With PBEsol, we obtain for ZnNi2O4 (Imma) (on the lattice of ZnV2O4) a mean distance to the nearest neighbour of 1.962 Å and a mean distance from the Ni site to its 6 nearest neighbours of 1.966 Å.
Calculations on CdCuO2 (P4/mmm) with PBE yield a formation energy of -0.6 eV per atom.
With PBE0@PBE, we obtain for a 2D sheet of aurous chloride an ionization energy of 6.8 eV.
Calculations on Ta3WVC5 (Imm2) with MACE-MPA-0 (machine-learned potential) yield a volume of 11 Å³ per atom.
Calculations on wurtzite aluminium arsenide (+3% equibiaxial strain in (0001), other strain components zero) with rev-vdW-DF2 yield a calculated smallest direct gap of 1.273 eV. Experiment gives unstrained AlAs (cubic, F-43m) a smallest direct gap of 2.95 eV.
Calculations on Si8Ge7C (F-43m) (+2% equibiaxial strain in (001), other strain components zero) with PBEsol yield a density of states within about 0.4 eV of the Fermi level of 0.104 states/eV per atom and a mean in-plane stress, positive in tension of 3.675 GPa.
Calculations on cubic caesium lead chloride with PBE yield a density of 3.943 g/cm³, a mean distance to the nearest neighbour of 3.102 Å, a lattice constant a of 5.729 Å and a mean distance from the Pb site to its 6 nearest neighbours of 2.864 Å. When it is measured, the density is 4.168 g/cm³ (cubic perovskite, 323 K, X-ray density) and a = 5.605 Å (cubic).
With WC, we obtain for 2H-SiC (P63mc) (-0.5% uniaxial strain along [0001]) an electron effective mass of 0.35 electron masses. In experiments on unstrained SiC (α, P63mc), the electron mass is 0.6 m_e (averaged effective mass).
With PBEsol, we obtain for TiVCN (R3m) a density of states within about 0.2 eV of the Fermi level of 0.408 states/eV per atom and a mean Fermi velocity of 4.424 10⁵ m/s.
Calculations on SiBr3 (C2/m) (+3.38% shear strain between [100] and [010]) with r²SCAN+D3(BJ) yield an energy relative to the unstrained cell of 0.730 meV/atom and a shear stress of 0.205 GPa.
Calculations on InGa2P3 (I-4m2) with PBEsol yield a hole mass (harmonic mean over directions) of 0.181 m_e.
With PBEsol, we obtain for spinel dicobalt silicate ((110) plane strained biaxially by +1.6%) a volume of 10 Å³ per atom. Measurements on unstrained Co2SiO4 (Pnma) find a volume of 10.62 Å³/atom (diffraction).
Calculations on HgTiCO (P3m1) with PBEsol (remark: without LO-TO splitting) yield a highest zone-center phonon of 674 cm⁻¹.
With r²SCAN, we obtain for Ru5Rh (C2/m) ((001) plane strained biaxially by +1.6%) a longest distance from Rh to its first shell of neighbours of 2.763 Å and a strain normal to the (001) plane of -0.729 %.
Calculations on ordered Ga0.5Al0.5As (Cm) ((100) plane strained biaxially by -1.6%) with PBEsol yield a hole mass (harmonic mean over directions) of 0.188 m_e, an energy relative to the unstrained cell of 6.217 meV/atom and a mean in-plane stress, positive in tension of -2.741 GPa.
Calculations on zirconium(IV) oxide (I4/m) with PBEsol yield an elastic constant C33 of 196.3 GPa, an elastic constant C44 of 25.79 GPa, a Poisson's ratio (Hill average) of 0.334, a longitudinal speed of sound in a polycrystal of 5.715 km/s, a transverse speed of sound in a polycrystal of 2.853 km/s and an elastic Debye temperature of 393.6 K. In the lab, ZrO2 (phase not stated) shows a Poisson's ratio of 0.31 (engineering ceramic), a longitudinal speed of sound of 7020 m/s (ceramic, sample density 5.70 g/cm3) and a transverse speed of sound of 3660 m/s, or 3.66 km/s (ceramic, sample density 5.70 g/cm3).
With PW91, we obtain for a sheet of VSnSe4 a density of states within about 0.2 eV of the Fermi level of 0.530 states/eV per atom, a spin polarisation near the Fermi level of 66.96 % and a largest spin moment on one atom of 1.273 μB.
Calculations on InAlPSb (P3m1) with LAK yield a formation energy of -0.4 eV per atom.
Calculations on cubic dirubidium selenide ((110) plane strained biaxially by +0.8%) with r²SCAN+D3(BJ)-ATM yield an energy relative to the unstrained cell of 0.432 meV/atom and a mean in-plane stress, positive in tension of 0.201 GPa.
Calculations on Ga3Sb2P5 (Cm) (on the lattice of Ga3Al2P5) with LDA (remark: doubtful: a control may not isolate what it is meant to, or may not be quite as described) yield a density of states within about 0.2 eV of the Fermi level of 0.135 states/eV per atom.
Calculations on SrCaSbI (Pmmm) with LDA yield a bulk modulus of 36 GPa.
With RPBE, we obtain for rocksalt germanium(II) telluride a volume of 28 Å³ per atom. In the lab, GeTe (Fm-3m) shows a volume of 27.16 Å³/atom (diffraction).
With PBEsol, we obtain for cubic disilver oxide (shear strain of +2.4% between the [001] and [110] directions) an energy relative to the unstrained cell of -0.137 meV/atom and a shear stress of -0.079 GPa.
Calculations on Co6MnO8 (R-3m) with PBE yield a spin polarisation near the Fermi level of 3.91 %.